ordered Hf0.5Zr0.5N (P4/mmm), at p = 9 GPa by PBE -> volume 11 Å³ per atom
C2SiZr (P3m1) by PBEsol -> volume 13 Å³ per atom
Co (Fm-3m) by PBEsol -> volume 10 Å³ per atom; vs experiment: volume 11.13 Å³/atom (291 K, diffraction)
ordered Ge0.5Si0.5O2 (P6_3mc) by PBEsol -> volume 19 Å³ per atom
HfNb3S8 (I-42m) by PBE -> volume 19 Å³ per atom
CO8Sn3 (Cmmm) by PBEsol -> volume 11 Å³ per atom
alpha-cristobalite-type CO2 (P41212), at 9 GPa by r2SCAN -> volume 7 Å³ per atom; vs experiment: CO2 (Pa-3) at ambient pressure: volume 14.82 Å³/atom (150 K, diffraction)
ordered Zr0.5Ti0.5NbN2 (R3m), -2% isotropic strain within the (0001) plane by r2SCAN -> volume 11 Å³ per atom
YNdO3 (yttrium neodymium oxide) (P3m1), at p = 2 GPa by PET-OMat-S (machine-learned potential) -> volume 15 Å³ per atom
CsLuF4 (cesium lutetium fluoride) (R-3m) by PBE -> volume 18 Å³ per atom
intermetallic ReZn (Pm-3m) by PW91 -> volume 14 Å³ per atom
Mg2Mn2N (P4/mmm) by PBE (remark: not the ground state) -> volume 14 Å³ per atom
Zr2NbGe6 (C222) by PET-OMat-S (machine-learned potential) -> volume 18 Å³ per atom
Se (R-3) by rev-vdW-DF2 -> volume 26 Å³ per atom; vs experiment: volume 27.51 Å³/atom (diffraction)
KLuAg8Sb4 (potassium lutetium silver antimonide) (C2/m) by PET-OMAD-S (machine-learned potential) -> volume 21 Å³ per atom
ordered Ba0.5Sr0.5TiO3 (P4mm), +1.2% axial strain in the [100] direction by PBE -> volume 13 Å³ per atom
CuSn3O4 (copper tin oxide) (P4mm) by optB88-vdW -> volume 18 Å³ per atom
MnWB2 (manganese tungsten boride) (Amm2) by PET-OMat-S (machine-learned potential) -> volume 10 Å³ per atom
ordered Mg0.25Cd0.5Hg0.25S (Cm) by PBEsol -> volume 24 Å³ per atom
TiIn (P4/mmm), +0.75% uniaxial strain along [100] by PBEsol -> volume 18 Å³ per atom
t-O2Zr, at p = 6 GPa by PBE -> volume 11 Å³ per atom; vs experiment: O2Zr (P42/nmc) at ambient pressure: volume 11.13 Å³/atom (diffraction)
rhombohedral MoS2 by GFN1-xTB (tight binding) (remark: doubtful: it relaxed to a cell whose proportions differ from the given one's by over 8%) -> volume 18 Å³ per atom; vs experiment: volume 17.73 Å³/atom (diffraction)
Sn (Pm-3m) by PET-MAD-S 1.6 (machine-learned potential) -> volume 29 Å³ per atom; vs experiment: Sn (I41/amd): volume 27.05 Å³/atom (diffraction)
hexagonal CdTe, -1% isotropic strain within the (0001) plane by Stillinger-Weber (force field) -> volume 34 Å³ per atom; vs experiment: unstrained CdTe (F-43m): volume 34.01 Å³/atom (diffraction)